r²SCAN run on Cd3Hg3Zn2Se8 (Cmm2), +2.4% biaxial strain in the (001) plane, other dimensions held (remark: without LO-TO splitting) finished: ω_max(Γ) = 192 cm-1
Stillinger-Weber (force field) run on CdZn₃SeTe₃ (Pmm2) (remark: without LO-TO splitting) finished: ω_max(Γ) = 299 cm-1
MACE-MPA-0 (machine-learned potential) run on TaNbP2 (Imm2), +0.5% uniaxial strain along [010] (remark: without LO-TO splitting) finished: ω_max(Γ) = 307 cm-1
GFN1-xTB (tight binding) run on Ga₂AlP₃ (I-4m2), (001) biaxial strain, ε = +1.5% (remark: without LO-TO splitting) finished: ω_max(Γ) = 375 cm-1
GGA-PBE run on Li2NbAsO6 (R3) (remark: without LO-TO splitting) finished: ω_max(Γ) = 725 cm-1
GGA-PBEsol run on Li₂SnF₆ (P-31m) (remark: without LO-TO splitting) finished: ω_max(Γ) = 551 cm-1
SevenNet-0 (machine-learned potential) run on HfVCo₂Si₂ (Pmc2₁) (remark: without LO-TO splitting) finished: ω_max(Γ) = 424 cm-1
MACE-MPA-0+D3(BJ) (machine-learned potential) run on ScAlO3 (R3c) (remark: without LO-TO splitting) finished: ω_max(Γ) = 718 cm-1
GGA-PBEsol run on C15 ScAl2 (Fd-3m) (remark: without LO-TO splitting) finished: ω_max(Γ) = 474 cm-1
PET-OMat-S (machine-learned potential) run on NbP (I4₁md), (110) biaxial strain, ε = -1% (remark: without LO-TO splitting) finished: ω_max(Γ) = 385 cm-1 [observed: unstrained NbP (I41md): highest zone-centre phonon = 391 cm⁻¹ (single crystal, Raman at room temperature)]
PET-OMat-S (machine-learned potential) run on CdHgSe₂ (P3m1) (remark: without LO-TO splitting) finished: ω_max(Γ) = 169 cm-1
non-SCC DFTB (tight binding) run on w-BN (remark: without LO-TO splitting) finished: ω_max(Γ) = 962 cm-1 [observed: BN (hexagonal, AA' stacking, P63/mmc): highest zone-centre phonon = 1366 cm⁻¹ (Raman spectroscopy)]
PBEsol+D3(BJ)-ATM run on ZnSe (P4/nmm), +1.5% biaxial strain in the (001) plane (remark: without LO-TO splitting) finished: ω_max(Γ) = 237 cm-1 [observed: unstrained ZnSe (zinc blende, F-43m): highest zone-centre phonon = 205 cm⁻¹ (powder, 300 K, Raman scattering)]
GFN1-xTB (tight binding) run on GeSi₇ (Pmm2), +1.5% [100]/[010] shear strain (remark: without LO-TO splitting) finished: ω_max(Γ) = 442 cm-1
PET-OMat-S+D3(BJ) (machine-learned potential) run on ZrTiCo₂Sb₂ (P-4m2) (remark: without LO-TO splitting) finished: ω_max(Γ) = 273 cm-1
GGA-PBEsol run on Ti2Pt2SiGe (P-4m2), -3.6% uniaxial strain along [100] (remark: without LO-TO splitting) finished: ω_max(Γ) = 341 cm-1
GGA-PBEsol run on wurtzite AlN (P6₃mc), uniaxial strain ε = +1.6% along [11-20] (remark: without LO-TO splitting) finished: ω_max(Γ) = 711 cm-1 [observed: AlN (F-43m): highest zone-centre phonon = 646 cm⁻¹ (film, infrared spectroscopic ellipsometry)]
LDA run on CuBiO₂ (R-3m) (remark: without LO-TO splitting) finished: ω_max(Γ) = 382 cm-1
SevenNet-l3i5+D3(BJ) (machine-learned potential) run on Al₄As₃P (P3m1) (remark: without LO-TO splitting) finished: ω_max(Γ) = 419 cm-1
GGA-PBE run on NiMgZn2 (P4/mmm) (remark: without LO-TO splitting) finished: ω_max(Γ) = 239 cm-1
SevenNet-0 (machine-learned potential) run on NbRu₂Ir (Fm-3m) (remark: without LO-TO splitting) finished: ω_max(Γ) = 142 cm-1
PET-MAD-S 1.6 (machine-learned potential) run on cubic double perovskite Sr₂ZnMoO₆, at a pressure of 2.5 GPa (remark: without LO-TO splitting) finished: ω_max(Γ) = 847 cm-1
GGA-PBE run on LaSi₂TaO₈ (I-4m2) (remark: without LO-TO splitting) finished: ω_max(Γ) = 1008 cm-1
PBE+D3(BJ) run on WS₂ (P6₃/mmc) (remark: without LO-TO splitting) finished: ω_max(Γ) = 438 cm-1 [observed: highest zone-centre phonon = 438 cm⁻¹ (at 300 K, by infrared reflectance, on a pressed pellet)]